crystal  space group  system  theory  remark  result  measured
Sc2ZnS4 thiospinel  -  -  TASK  -  calculated TASK band gap indirectness (E_dir − E_g) 0.00 eV  -
Y2S3 (diyttrium trisulfide)  R-3c  -  HSE06  -  calculated bandgap energy 3.44 eV  Y2S3 (monoclinic, P21/m): band gap = 2.58 eV
Al2(C8H22N2)(PO4)2F2  P-1  -  BSE on r2SCAN  -  linear dichroism at the O 1s absorption edge 1.67 Mb; BSE core-exciton binding energy of the first O K-edge peak 0.8 eV  -
Rh7Cr3  C2/m  -  r2SCAN  -  volume per atom 13.6 Å³/atom  -
double perovskite TiNiLa2O6  -  -  Boltzmann equation in r2SCAN+U  without scattering by spins  r2SCAN+U anisotropy ratio (max/min) of the lattice thermal conductivity at 300 K 1.2; lattice thermal conductivity κ_l along the lowest-conductivity direction, calculated with r²SCAN+U at 300 K 3.75 W/m-K; directionally averaged κ_L at 300 K (BTE, r2SCAN+U) 4.21 W/m-K  -
CrVO4-type indium orthophosphate  -  -  HSE06  -  static dielectric constant 8.6  -
Ag2ZnSnTe4  I-4  -  HSE06 with spin-orbit coupling where it matters, over all directions  -  CBM effective mass 0.10 m0  -
Al4GeO7  Pmn21  -  r2SCAN  -  K_0 59 GPa  -
B2 RuZr  -  -  r2SCAN  -  enthalpy of formation -0.73 eV atom⁻¹  formation enthalpy = -150 kJ/mol (calorimetry)
Au2Pd5  C2/c  -  r2SCAN  -  volume per atom 15.7 Å³/atom  -
SnFeLaCaO6  P2_1  -  r2SCAN+U  -  highest longitudinal piezoelectric stress constant 0.75 C/m2; highest longitudinal piezoelectric charge constant 3.4 pC/N; highest piezoelectric charge constant in shear 6.6 pC/N; d_h 2.1 pC/N; lowest principal piezoelectric d coefficient (E ∥ polar axis) -0.5 pC/N; largest transverse piezoelectric stress coefficient e31,f of a film clamped in plane 0.49 C/m2  -
GaCdCuS3  Cc  temperature: 300  Boltzmann equation in r2SCAN+rVV10  -  directionally averaged lattice thermal conductivity κ_L at 300 K from the r2SCAN phonon BTE 4.74 W/m-K; minimum principal component of κ_ph(300 K) from the BTE at the r²SCAN level 4.34 W/m-K; κ_ph anisotropy ratio (max/min, 300 K, r2SCAN-BTE) 1.24; mean ratio of phonon line width to phonon frequency at 300 K (DFT-BTE, r2SCAN) 2.30 %; coherence fraction κ_C/(κ_P + κ_C) at 300 K from r2SCAN BTE calculations 3.00 %  -
Ga2Co3Ge  Cmmm  -  r2SCAN  -  volume per atom 11.7 Å³/atom  -
Rb2Se5  P2_12_12_1  -  r2SCAN+rVV10  -  volume per atom 31.3 Å³/atom  volume = 32.22 Å³/atom (diffraction)
BaS3 (barium trisulfide)  P-42_1m  -  r2SCAN+rVV10  -  volume per atom 24.6 Å³/atom  BaS3 (P21212): volume = 24.16 Å³/atom (diffraction)
Y11Tm5O24  P1  -  r2SCAN  -  K_0 154 GPa  -
Ag6(PF6)F6  R-3  -  HSE06  -  calculated bandgap energy 0.00 eV  -
CaAg6Ge2  P-3m1  (01-12) surface  r2SCAN+rVV10  -  surface energy γ 1.12 J/m2  -
BaTe3O7  P2_1/c  -  HSE06  -  calculated bandgap energy 4.42 eV  -
Co9Ge4H2  Fmm2  -  r2SCAN  -  enthalpy of formation 0.14 eV atom⁻¹  -
Nb4SiC3 MAX phase  -  -  r2SCAN+rVV10  -  D_calc 7.23 g/cm3; E_hull (compound itself excluded from the hull) 52 meV/atom; cohesive energy (E_coh) 7.52 eV atom⁻¹; density of states at the Fermi level 0.45 per eV per atom  -
Ge4SbTe5  Immm  -  r2SCAN+rVV10  -  middle principal plasma frequency normalised by the highest 0.96; integrated solar absorptance A_sol of an optically flat surface 21 %; light transmittance τ_v of a layer of thickness 200 nm under daylight illumination 0.00 %; plasmonic FOM (−Re ε/Im ε) at 555 nm 1.13; reflectance at 555 nm 80 %; polarised reflectance contrast ΔR at 555 nm 2 points  -
Ti2Y3N4  C2/m  (2 0 1)-oriented surface  r2SCAN  -  work function φ 2.72 eV  -
Mg2SrBa3Si4O14  Cm  -  r2SCAN  -  r2SCAN phonon thermal conductivity in the a direction at 300 K from Boltzmann transport theory 3.07 W/m-K; lattice thermal cond. κ_latt ∥ b (T = 300 K, r2SCAN, Boltzmann eq.) 2.96 W/m-K; lattice thermal conductivity along the c axis at 300 K (BTE, r2SCAN) 2.14 W/m-K; thermal-conductivity-weighted median phonon mean free path at 300 K from r2SCAN BTE calculations 35.1 nm; Tr(κ_L)/3 of the isotopically pure material at 300 K (BTE, r2SCAN functional) 2.74 W/m-K; four-phonon contribution to the total scattering rate of heat-carrying phonons at 300 K (BTE, r2SCAN) 7.2 %  -
spinel zinc gallium oxide  -  -  r2SCAN with the gap of HSE06, with independent particles  -  extinction coefficient κ of the film at a wavelength of 193 nm 0.26; film refractive index at 193 nm 2.11  -
Nb6Ta5Hf  Immm  -  the Boltzmann equation for a metal (r2SCAN, scaled by Ziman's formula, with PBEsol's spin-orbit correction)  -  phonon-limited resistivity at 77 K from the Ziman formula (r2SCAN, including any spin-orbit correction) 7.47 uOhm cm  -
Ge2SeS  Pmc2_1  -  derived from AMSET without the carriers' screening of phonons (r2SCAN's bands fitted to HSE06's, with spin-orbit coupling), and from the phonons' Boltzmann equation (r2SCAN+rVV10)  -  maximum p-type thermoelectric figure of merit at 600 K (κ_L scaled from 300 K) 0.269  -
Fe2YB2  I4/mmm  -  r2SCAN  -  volume per atom 11.9 Å³/atom  -
Tb3GaO6  Cmc21  (221) surface  r2SCAN  may be polar  surface energy γ 1.28 J/m2  -
AlAc3S6  Cmc2_1  -  a photodiode's simulation (drift-diffusion, with HSE06's gap and AMSET on r2SCAN's bands)  for evenly absorbed light, since the calculation absorbs none  photodiode 3 dB bandwidth 6.06 GHz; saturation photocurrent density 2986.6 A/cm²  -
W8Ti  I4/mmm  -  r2SCAN  -  calculated bandgap energy 0.00 eV  -
Ti8C3N4  P4_332  -  r2SCAN+rVV10  -  shear modulus μ 175 GPa; elastic modulus 425 GPa  -